Compound & Space group & Case & Method & Remark & Calculated E$_{g}$^dir [eV] & measured \\
\hline
Cs$_{2}$NbO$_{3}$F & I4mm, #107 & - & HSEsol & - & 3.727 & - \\
ordered In$_{0.25}$Ga$_{0.75}$As & Pmm2, #25 & under biaxial strain of -1% in the (010) plane & AM05 & doubtful: the gap is so narrow that the bands may be crossed or inverted & 0.110 & In0.25Ga0.75As (alloy, F-43m): band gap 1.18 eV (film, strained on GaAs, optical measurement) \\
ZnCdSi$_{2}$As$_{4}$ & I$\bar{4}$, #82 & - & HSE06 & - & 1.711 & - \\
GaAl2N3 & P63mc & -0.5% biaxial strain in the (0001) plane & PBEsol+D3 & - & 3.318 & GaAl2N3 (alloy, P63mc): band gap 4.87 eV (film, optical transmittance and reflectance) \\
rhombohedral alite (Ca$_{3}$SiO$_{5}$) & - & uniaxially strained by +0.5% along [0001] & PBEsol & - & 3.293 & - \\
Mg2ZrO4 & Imma & - & HSE06 & - & 5.519 & - \\
Mg$_{2}$In$_{3}$GaO$_{8}$ & R$\bar{3}$m, #166 & under biaxial strain of -1.2% in the (11$\bar{2}$0) plane & HSE06 & - & 3.709 & - \\
ordered Mg$_{0.5}$Zn$_{0.5}$S & R3m, #160 & under biaxial strain of -1.5% in the (0001) plane & DSH & - & 4.448 & - \\
C$_{2}$BiO$_{3}$ & C2/m, #12 & -2.4% biaxial strain in (100), no Poisson relaxation & GW (G0W0 from r2SCAN) & - & 4.282 & - \\
Cs2AuAs & Cmcm & at 8 GPa & TASK & - & 1.412 & - \\
Ba3As2 & P-3m1 & - & HSE06 & - & 1.094 & - \\
Cd2Hg2SeTe3 & R3m & - & HSE06 & - & 0.307 & - \\